DFT results

Compound  Symmetry  Case  Theory  Remark  Calculated band gap [eV]  measured
Ru-Co-Ni-Al compound RuCoNiAl3  P4mm, no. 99  -2% biaxial strain in the (110) plane  r2SCAN  -  0.0  -
AlH3  Immm  -  HSE06+D3(BJ)  -  3.2  AlH3 (R-3c): optical gap 3.72 eV (powder, UV-vis diffuse reflectance absorption edge)
TiSnSe4 (titanium tin selenide)  C2/m, no. 12  -  OFR2  -  0.0  -
Co-Mn compound CoMn8  I4/mmm, no. 139  on the lattice of CoNi8  PBEsol+DMFT  -  0.0  -
RbRhTe2  R-3m  -  M06-HF  -  5.4  -
CaO6Sb2Ti  R3, no. 146  -  HSE06  -  4.3  -
chalcopyrite zinc tin arsenide  -  -1.6% uniaxial strain along [001]  evGW0@r2SCAN  -  0.6  unstrained ZnSnAs2 (chalcopyrite, I-42d): band gap 0.73 eV (at Γ)
Ag4S2SeSn2Te3  P1, no. 1  -  HSE06  -  0.7  -
BaCaS2  R-3m  +1.6% biaxial strain in the (0001) plane  r2SCAN  -  2.5  -
Ca-Au compound Ca2Au  I4/mmm, no. 139  on the lattice of Ca2Rh  HSE06  -  0.0  -
InNa3O8P2  C2/m, no. 12  -  PBEsol  -  3.4  -
rock-salt strontia  -  -1.6% biaxial strain in the (001) plane  TASK  -  4.9  unstrained SrO (Fm-3m): band gap 5.7 eV
ZrTi4HfN6  P3m1  -  HSE12  -  0.0  -
CGe3Si3Sn  Pmm2, no. 25  -  HISS+SOC  -  0.9  -
Sr2Cu2InSi (strontium copper indium silicide)  P4mm, no. 99  on the lattice of Sr2Ir2InSi  HSE06  -  0.0  -
HfZrS4  P2/m  -3% uniaxial strain along [010], other dimensions held  HSE06+D3  -  1.5  -
As2GeTe4  R-3m, no. 166  -3.6% uniaxial strain along [1-100], other dimensions held  r2SCAN+rVV10+SOC  doubtful: the gap is so narrow that the bands may be crossed or inverted  0.0  -
NOV  I41md, no. 109  -  HSE06  -  1.3  -
Ba-Mg-Bi compound Ba2MgBi2  Cmc21, no. 36  -  RS-DDH  -  0.9  -
BiCaO6SbTi  R3, no. 146  -  DD-r2SCANH+SOC  -  4.1  -
ClISe  P1, no. 1  -  PBEsol+D3  -  0.6  -
Ca2La4NPSn2  I4/mmm, no. 139  -  HSE06  -  0.0  -
cesium pentafluoroaluminate (Cs2AlF5)  P4/mmm, no. 123  -  sX-LDA  -  8.1  -
La2AlTe (lanthanum aluminum telluride)  Cmcm, no. 63  -  LDA  -  0.0  -